Within PET-MAD-S 1.6 (machine-learned potential), CdZn3S2Te2 (Cmm2) (-2% biaxial strain in the (010) plane) is found to have a strain energy of 5.878 meV per atom and a ⟨σ_∥⟩ (tension positive) of -1.863 GPa.
InGaAl2N4 (P-42m) (+0.5% biaxial strain in the (001) plane) was studied in PET-OMAD-S (machine-learned potential), where its atomic volume equals 12 Å³ per atom.
Within WC, zinc blende ZnS (+2% uniaxial strain along [111]) is found to have a calculated min. direct gap of 1.915 eV. In experiments on unstrained ZnS (β, zincblende, F-43m), the band gap is 3.84 eV.
Within LDA, Ge4SSe2Te (Pm) (+4.5% uniaxial strain along [010]) is found to have a m_e* of 0.21 m0.
rock-salt PbTe (Fm-3m) (-2% uniaxial strain along [001]) was studied in GLLB-SC, where its calculated bandgap equals 1.5 eV. In experiments on unstrained PbTe (rock salt, Fm-3m), the band gap is 0.19 eV (4 K, earlier experiment).
Within PBEsol, ordered Hf₀.₅Ti₀.₅N (P-6m2) is found to have a formation enthalpy of -1.9 eV atom⁻¹.
Within PBE, AuAlPCl (R3m) (remark: doubtful: it includes the strain energy of another functional's geometry) is found to have a formation enthalpy of -0.3 eV atom⁻¹.
Within LDA (VWN), CrHfN₂ (P4/mmm) is found to have a net spin moment of 0.7 μB per atom.
marcasite FeS₂ (Pnnm) (-0.8% uniaxial strain along [001]) was studied in LDA, where its lattice constant a equals 4.362 angstrom, its unit-cell parameter b equals 5.313 angstrom, its lattice constant c equals 3.300 angstrom, its crystallographic density D_x equals 5.210 g/cm³, its average nearest-neighbour interatomic distance equals 2.182 angstrom and its shortest Fe–X distance (X in the first shell) equals 2.182 angstrom. Experiment gives FeS2 (Pnnm) a = 4.445, b = 5.425, c = 3.386 Å (diffraction, on the paper's own axes). Experiment gives unstrained FeS2 (marcasite, Pnnm) a density of 4.89 g/cm³ (specific gravity).
ordered Ba₀.₅Sr₀.₅ZrS₃ (P-6m2) (at 1 GPa) was studied in PBE, where its lattice constant a equals 6.796 angstrom, its lattice constant c equals 6.200 angstrom, its crystallographic density D_x equals 4.016 g/cm³, its average nearest-neighbour interatomic distance equals 2.723 angstrom, its shortest Ba–X distance (X in the first shell) equals 3.399 angstrom and its longest Ba bond length in the first coordination shell equals 3.633 angstrom.
NbW3CrN5 (P3m1) (-1.5% biaxial strain in the (0001) plane) was studied in LDA (remark: doubtful), where its highest spin moment of any atom equals 0.000 μ_B.
Within PBEsol, MnFeNiO₄ (Imma) (+0.8% uniaxial strain along [100]) is found to have a density of electronic states g(E) within roughly 0.4 eV on either side of the Fermi level of 0.342 states/eV per atom, a spin polarization near the Fermi level of 72.74 %, a highest spin moment of any atom of 3.145 μ_B, a strain energy of 0.256 meV per atom and a stress along the uniaxial loading direction (positive for tension) of 1.349 GPa.